Computed values

1. D022 VNi₃: r²SCAN volume 10.9 Å³ per atom; vs expt.: volume = 11.14 Å³/atom (diffraction)
2. cubic Co₈N [No. 225]: r²SCAN (remark: doubtful: it includes the strain energy of another functional's geometry) formation energy 0.06 eV per atom
3. MoWCo8Pt2 [Pmn21], 2 + 2 superlattice: EAM (force field) bulk modulus 218 GPa
4. T-YNbO₄: GGA-PBEsol onset of strong absorption (10 per μm) 4.269 eV, reflectance at 589 nm 16.90 %, refractive index at 589 nm 2.396, extinction coefficient at 589 nm 0.000, refractive index at 193 nm 2.603
5. orthorhombic TaTi [No. 51], superlattice, 2/2 stacking: r²SCAN density 10.68 g/cm³, mean distance to the nearest neighbour 2.716 Å, lattice constant a 8.169 Å, lattice constant b 2.759 Å, lattice constant c 9.467 Å, mean distance from Ti to its 11 nearest neighbours 2.922 Å
6. wolframite-type MgWO₄: GGA-PBEsol volume 10.9 Å³ per atom; vs expt.: volume = 11.00 Å³/atom (diffraction)
7. tetragonal Nb₅RuGe₂ [No. 115]: HSE calculated band gap 0.00 eV
8. monoclinic InSeH [No. 6]: r2SCAN+D3(BJ) electron effective mass 0.26 electron masses
9. monoclinic WPt₂Pd₂ [No. 12]: r²SCAN mean distance from W to its 12 nearest neighbours 2.759 Å
10. tetragonal Rb₂MnBr₂Cl₂ [No. 139], superlattice, 1/1 stacking: r²SCAN (remark: not the ground state) bulk modulus 22 GPa
11. orthorhombic ordered Ba₀.₅Ca₀.₅O₂ [No. 65], superlattice, 1/1 stacking: r²SCAN electron effective mass 0.67 electron masses
12. monoclinic Y₂SeSF₂ [No. 10], superlattice, 1/1 stacking: r²SCAN (remark: doubtful) hole mass (harmonic mean over directions) 1.027 m_e
13. hexagonal Ti₆AlSn [No. 187], superlattice, 1/1 stacking: GGA-PBEsol calculated band gap 0.00 eV
14. ScNi [Pm-3m]: DFT-LDA (remark: doubtful: it includes the strain energy of another functional's geometry) formation energy -0.52 eV per atom; vs expt.: formation enthalpy = -89.4 kJ/mol, or -0.4633 eV/atom (powder, direct synthesis calorimetry)
15. orthorhombic Ba₂Sr₃Pd [No. 71]: MS-PBEl density of states within about 0.4 eV of the Fermi level 1.013 states/eV per atom
16. TiNiGe [Pnma]: r²SCAN volume 13.7 Å³ per atom
17. CdHgS2 [R3m]: r²SCAN (remark: doubtful) formation energy -0.49 eV per atom
18. orthorhombic HfZrNi₄Si₄ [No. 65], superlattice, 1/1 stacking: DFT-LDA density of states within about 0.4 eV of the Fermi level 0.584 states/eV per atom
19. trigonal ZnCd₅SeSTe₄ [No. 156], superlattice, 1/1 stacking: r²SCAN hole mass (harmonic mean over directions) 0.285 m_e
20. orthorhombic LaCuInGa₂ [No. 44]: GGA-PBEsol calculated band gap 0.00 eV
21. antiperovskite Sc₃InN: SCAN density of states within about 0.4 eV of the Fermi level 0.457 states/eV per atom
22. Y4AlGaSn4 [Pmmn], 2 + 2 superlattice: GGA-PBEsol formation energy -0.66 eV per atom
23. monoclinic NaAgCd₂In₂S₆ [No. 6], superlattice, 1/1 stacking: LAK calculated band gap 1.05 eV
24. tetragonal TiRh₄ZnCdAl [No. 123], superlattice, 1/1 stacking: LAK density of states within about 0.4 eV of the Fermi level 0.244 states/eV per atom
25. monoclinic ZrNbMo₂SiGe [No. 4], superlattice, 2/2 stacking: HSE density of states within about 0.4 eV of the Fermi level 0.461 states/eV per atom
26. rhombohedral NaLiTa₂O₆ [No. 146], superlattice, 2/2 stacking: r²SCAN (remark: doubtful) hole mass (harmonic mean over directions) 2.821 m_e
27. orthorhombic Hf₂ZrTaW₄Si₄ [No. 39], superlattice, 2/2 stacking: PET-OMat-S (machine-learned potential) formation energy -0.39 eV per atom
28. tetragonal CaMnO₂ [No. 123], superlattice, 1/1 stacking: rigid-ion Morse (force field) (remark: not the ground state) volume 12.5 Å³ per atom
29. orthorhombic Ba₂TaNbO₆ [No. 51], superlattice, 2/2 stacking: BEEF-vdW density of states within about 0.4 eV of the Fermi level 0.265 states/eV per atom
30. TaNbS4 [P-3m1], 2 + 2 superlattice: r2SCAN+D3(BJ) density of states within about 0.4 eV of the Fermi level 0.650 states/eV per atom
31. B4 MgS: r²SCAN bulk modulus 60 GPa; vs expt.: MgS (Fm-3m): bulk modulus = 78.9 GPa
32. tetragonal CaYSeS [No. 99], superlattice, 4/4 stacking: HSE formation energy -2.14 eV per atom